DFT results

Na5Mg6Zn4Al5S20 in I-4 was studied in r2SCAN, where its volume equals 22 Å³ per atom.

Within r2SCAN, Ni3Al in Fm-3m is found to have a volume of 11 Å³ per atom.

trigonal MgTa4N3 in P-3 was studied in r2SCAN, where its volume equals 13 Å³ per atom.

rhombohedral W2Ni3P in R-3m was studied in r2SCAN, where its volume equals 12 Å³ per atom.

Ta2N in P-3m1 (no spin) was studied in r2SCAN, where its volume equals 13 Å³ per atom.

monoclinic Cd3Te2Se in Cc was studied in r2SCAN+rVV10, where its volume equals 32 Å³ per atom.

Experimentally, WO3 (P4/nmm) has a volume of 13.83 Å³/atom (diffraction). Within r2SCAN, monoclinic WO3 in P21/c is found to have a volume of 13 Å³ per atom.

In experiments on WN (P-6m2), the volume is 10.23 Å³/atom (diffraction). Within r2SCAN, δ-WN in P-6m2 is found to have a volume of 10 Å³ per atom.